Simulation summary

formula; space group; system; functional; remark; result; expt.
Br2 Cl4 Cs1 Ir1 Rb1; I-4m2; -; PBEsol+SOC; doubtful: the average over energy may be far from the value at the Fermi level itself, and can even change the other way; DOS near EF (about ±0.2 eV) 0.466 states/eV per atom; -
C4H6O2Se2; P-1; lattice fixed to that of C4H6O2S2; rVV10; -; softest optical mode frequency at q = 0 (negative if unstable) 54.23 cm^-1; -
Mg4 Te5 Zn1; R-3m; -; r2SCAN; -; volume 25.7 Å3/atom; -
O3 Ti1 Zn1; R-3; -; PET-OMat-S (machine-learned potential); -; volume 10.8 Å3/atom; -
Mn4 Se2 Te3 Zn1; I-4m2; -; r2SCAN; -; "density 4.745 g/cm³; average nearest-neighbor distance 2.620 angstrom; a-axis length 4.345 angstrom; c 30.62 angstrom; avg. NN distance at the Zn site (4 neighbors) 2.654 angstrom"; -
P3 W2; C2/m; -; HSE06; -; calculated energy band gap 0.00 eV; -
C7H6N4S; P-1; under an applied pressure of 1.5 GPa; r²SCAN+D3(BJ); -; softest optical mode frequency at q = 0 (negative if unstable) 62.24 cm^-1; -
FeGe2; P42/mnm; -; HISS; -; calculated energy band gap 0.75 eV; FeGe2 (I4/mcm): band gap 0 eV (metallic, no gap)